r2SCANh predicts that beta-BaZn2As2 (I4/mmm) has a calculated electronic band gap of 0.5 eV. When BaZn2As2 (I4/mmm) is measured, the band gap is 0.23 eV (tetragonal ThCr2Si2-type (beta), ceramic, four-probe dc conductivity).
hybrid DFT (HSE06) predicts that Na2NbSbO6 (P21/c) has a calculated electronic band gap of 4.3 eV.
DFT (r2SCAN) predicts that MoMgCa$_{2}$O$_{6}$ (P2$_{1}$/c) has a calculated electronic band gap of 2.9 eV.
hybrid DFT (HSE06) predicts that Mo$_{5}$OsLi$_{12}$O$_{24}$ (P1) has a calculated electronic band gap of 2.8 eV.